First-principles data

petedunnite (CaO6Si2Zn) / SevenNet-0 (machine-learned potential) / formation energy from the elements -2.65 eV atom⁻¹
hcp cobalt / GGA-PBEsol / magnetization M 1.55 μ_B/atom; vs experiment: saturation moment per atom = 1.72 μB (from saturation magnetisation)
orthorhombic Mn2CoNi5 intermetallic in Pmmm, #47 / GGA-PBEsol / N(E) within ~0.2 eV of E_F 1.202 states/eV per atom / electron spin polarization in an energy window around E_F 21.83 % / largest on-site spin moment 2.858 Bohr magnetons
monoclinic RuIr5 intermetallic in C2/m, #12, uniaxial strain ∥ [001]: -1.2% / LDA / volume 13.7 Å3/atom
tetragonal VNi2 intermetallic in I4/mmm, #139 / GGA-PBE / N(E) within ~0.2 eV of E_F 0.778 states/eV per atom / mean Fermi velocity ⟨v_F⟩ 2.315 10⁵ m/s / C11 228.9 GPa / C12 237.0 GPa / C13 141.1 GPa / C33 352.3 GPa
monoclinic PdAuAg6In4 intermetallic in Cm, #8 / PET-OMat-S (machine-learned potential) (remark: without LO-TO splitting) / highest-frequency Γ mode without LO–TO splitting 149 cm-1
3R-gallium selenide, +0.75% (0001) biaxial strain / MACE-MPA-0+D3(BJ) (machine-learned potential) / strain energy E_s 0.920 meV per atom / avg. in-plane stress (+ = tension) 0.783 GPa
cubic tin nitride (SnN) in Fm-3m, #225 / GGA-PBEsol / K_0 146 GPa
trigonal magnesium zinc oxide (MgZn2O3) in P3m1, #156 / GGA-PBE / harmonic average of the effective mass of holes over crystal directions 0.862 m₀
tetragonal magnesium titanate in P4mm, #99, at a pressure of 10 GPa / LDA / volume 10.6 Å3/atom; vs experiment: MgTiO3 (R-3) at ambient pressure: volume = 10.26 Å³/atom (diffraction)
tetragonal NaEuZn2 intermetallic in P4/mmm, #123 / GGA-PBEsol (remark: not the ground state; doubtful) / mean Fermi velocity ⟨v_F⟩ 3.692 10⁵ m/s / electron spin polarization in an energy window around E_F 15.25 %
Ge3Si3N8 in P-6, +1.5% biaxial strain in the (0001) plane / GGA-PBEsol / lattice strain Δd/d_0 of the (0001) planes -0.594 %
rhombohedral zinc metastannate in R32, #155 / PBE0@PBE / computed bandgap energy 3.74 eV; vs experiment: ZnSnO3 (R-3): band gap = 3.7 eV (powder, optical absorption)
CuCl in P42/ncm / PBE+D3(BJ) / computed E_g^dir 2.188 eV; vs experiment: CuCl (F-43m): band gap = 3.4 eV (direct)
Pd3HgCd3Sn in Pm / SevenNet-l3i5 (machine-learned potential) / formation energy from the elements -0.27 eV atom⁻¹
rhombohedral yttrium nickel bismuth antimonide (Y2Ni2BiSb) in R3m, #160, +3% (0001) biaxial strain / PET-OMat-S (machine-learned potential) / strain energy E_s 18.71 meV per atom / avg. in-plane stress (+ = tension) 4.338 GPa